DFT results

r2SCAN run on Na3Sr2CaSb2Bi (Amm2), neutral Sr-on-Ca antisite, 36-atom cell, from the pure elements finished: ΔEf = -0.2 eV
TASK run on CrMn2Si (P4/mmm) finished: DOS within ~0.2 eV of EF = 0.518 states/eV per atom, ⟨vF⟩ = 2.908 10⁵ m/s
r2SCAN run on Ta2NbVO10 (Amm2), neutral O monovacancy (site 2 of 6), 28-atom host supercell, chemical potentials taken from the elemental phases finished: ΔEf = 4.1 eV
LDA run on ZrTeS4 (C2/m), 2D sheet, N = 5 layers finished: conduction band minimum below the vacuum level = 5.1 eV
r2SCAN run on CoPt2Ni4 (C2/m), (100) surface, 8.4 Å film (remark: doubtful: it includes the strain energy of another functional's geometry) finished: surface formation energy = 2.0 J m-2
PBEsol run on RhCoCu2Al6 (P3m1), Ge substituting for Al (next to 6 Al, 1 Co, 1 Cu and 3 Rh), 1 in 18 finished: ΔE_sub = 0.4 eV
HSE06 run on GeSi3 (Pmmn), (001) surface, 10.9 Å film, hydrogen-capped finished: IP = 5.3 eV
HSE06 run on ε-indium monoselenide (P-6m2), Pb dopant on a Se site (site 1 of 2), 1 out of 16 (remark: doubtful) finished: calculated largest spacing between adjacent energy levels near the Fermi level = 0.203 eV [experiment: undoped InSe (P-6m2): band gap 1.31 eV (4 K, near-band-edge photoluminescence peak)]